First-principles data

Within LDA, NaMgSbI₆ (space group P312, No. 149) is found to have a calculated smallest direct gap of 2.297 eV. Zn5Se4Te (space group R3m) was studied in PBEsol, where its volume equals 23.5 Å³ per atom. Within SOGGA, silicon carbide (space group Imm2, No. 44) (remark: doubtful: it includes the strain energy of another functional's geometry) is found to have an energy of formation of 0.83 eV per atom. When SiC (3C, F-43m) is measured, the formation enthalpy is -66.9 kJ/mol, or -0.347 eV/atom (300 K). Pb₂CoNbO₆ (space group Fm-3m, No. 225) was studied in PET-OMAD-S (machine-learned potential), where its volume equals 11.8 Å³ per atom. HZn₂PO₅ (space group P-1, No. 2) was studied in HSE06@PBE, where its calculated smallest direct gap equals 5.461 eV. Within r2SCAN, LiH₃N₃C₃O₃Cl (space group R3m, No. 160) is found to have a calculated smallest direct gap of 5.366 eV. Within PBEsol, CdSiN₂ (space group I-42d, No. 122) (+2.4% equibiaxial strain in (001), other strain components zero) is found to have a calculated band gap of 1.56 eV. Within AM05, W4Nb5 (space group P-3m1) is found to have a density of states within about 0.2 eV of the Fermi level of 0.723 states/eV per atom. TlAgPtF₆ (space group P312, No. 149) was studied in r2SCAN, where its density equals 6.230 g/cm³, its mean distance to the nearest neighbour equals 2.099 Å, its lattice constant a equals 6.049 Å and its mean distance from the Tl site to its 6 nearest neighbours equals 2.731 Å. Pd2TeSe3 (space group Pc) (+0.75% biaxial strain in the (010) plane) was studied in rev-vdW-DF2, where its volume equals 21.4 Å³ per atom. Ce2Cu2Cd (space group Immm) was studied in PET-OMat-S (machine-learned potential), where its energy of formation equals -0.13 eV per atom. Within DD-r2SCANH, B2F3I3 (space group P-6) (at 1 GPa) is found to have a calculated smallest direct gap of 4.856 eV. Cs2RbNbOF5 (space group I4mm) (+2% biaxial strain in the (100) plane, other dimensions held) was studied in r2SCAN, where its mean distance to the nearest neighbour equals 2.324 Å, its shortest distance from O to its first shell of neighbours equals 1.784 Å and its longest distance from O to its first shell of neighbours equals 1.784 Å. Within SevenNet-0 (machine-learned potential), Mo₄Ir₂PtAg (space group Pmm2, No. 25) (under biaxial strain of +0.75% in the (001) plane) is found to have an energy relative to the unstrained cell of 1.664 meV/atom and a mean in-plane stress, positive in tension of 2.313 GPa. Pd₂In (space group Pnma, No. 62) was studied in PET-OMat-S (machine-learned potential), where its energy of formation equals -0.52 eV per atom. Experimentally, it has a formation enthalpy of -181.2 kJ/mol (powder, 320 K, liquid-tin solution calorimetry). Pu₄As₃P (space group Pm-3m, No. 221) (under biaxial strain of +0.5% in the (001) plane) was studied in CHGNet 0.3.0 (machine-learned potential), where its energy relative to the unstrained cell equals 0.378 meV/atom and its mean in-plane stress, positive in tension equals 0.509 GPa. Within vdW-DF-cx, LuSeO₃F (space group P-1, No. 2) (remark: doubtful: it includes the strain energy of another functional's geometry) is found to have an energy of formation of -2.30 eV per atom. Ag7Sn (space group Fmmm) was studied in rMS-RPBEl, where its volume equals 17.9 Å³ per atom. Within r2SCAN+D3(BJ)-ATM, C₁₂H₄Cl₄S₄ (space group P2₁/c, No. 14) (external pressure of 4 GPa) is found to have a hole mass (harmonic mean over directions) of 4.458 m_e. Within r2SCAN, yttrium sulfide (space group Ia-3, No. 206) is found to have a mean electron mass of 0.60 electron masses. Within HSE06, CdZn3Se4 (space group I-42m) is found to have an energy of formation of -0.83 eV per atom. Within r2SCAN, Rb₂PuO₂Cl₄ (space group C2/m, No. 12) (under biaxial strain of +1.6% in the (001) plane) is found to have a volume of 27.6 Å³ per atom. As measured, unstrained Rb2PuO2Cl4 (C2/m) has a volume of 26.12 Å³/atom (100 K, diffraction). rubidium hexafluoromanganate(IV) (space group P6₃mc, No. 186) (spins antiparallel between neighbouring (0001) planes) was studied in LDA+U (remark: doubtful: it includes the strain energy of another functional's geometry), where its energy relative to the ferromagnetic start equals 0.61 meV per Mn atom. Sr₄Hf₃O₁₀ (space group I4/mmm, No. 139) was studied in HSE06, where its calculated band gap equals 5.24 eV. IrNiCu₉Al (space group P3m1, No. 156) was studied in PBEsol, where its energy of formation equals 0.02 eV per atom. Within SevenNet-0 (machine-learned potential), Sc₃Ti₃FeBiSb (space group P-62m, No. 189) is found to have a transverse speed of sound in a polycrystal of 2.033 km/s and an elastic Debye temperature of 249.9 K. Within mBEEF, MgIrLi2 (space group F-43m) is found to have an energy of formation of -0.16 eV per atom. Within PET-MAD-S 1.6 (machine-learned potential), Pb5SnSe3S3 (space group P4/mmm) is found to have a bulk modulus of 52 GPa. Within r2SCAN, Ca2PtO4 (space group Cmmm) is found to have an elastic Debye temperature of 425.5 K. SrAg₆Si₂ (space group P4/mmm, No. 123) was studied in PBEsol (remark: doubtful), where its shear modulus (Hill average) equals 38.90 GPa, its elastic constant C33 equals 140.7 GPa, its Poisson's ratio (Hill average) equals 0.321, its longitudinal speed of sound in a polycrystal equals 4.303 km/s, its transverse speed of sound in a polycrystal equals 2.209 km/s and its elastic Debye temperature equals 279.5 K. BeHgSiSe₄ (space group I-4, No. 82) (in the unit cell of BeHgGeSe₄) was studied in HSE06, where its calculated band gap equals 2.10 eV. Ga₅Al₂N₅Sb₂ (space group R3m, No. 160) was studied in PBEsol, where its volume equals 15.1 Å³ per atom.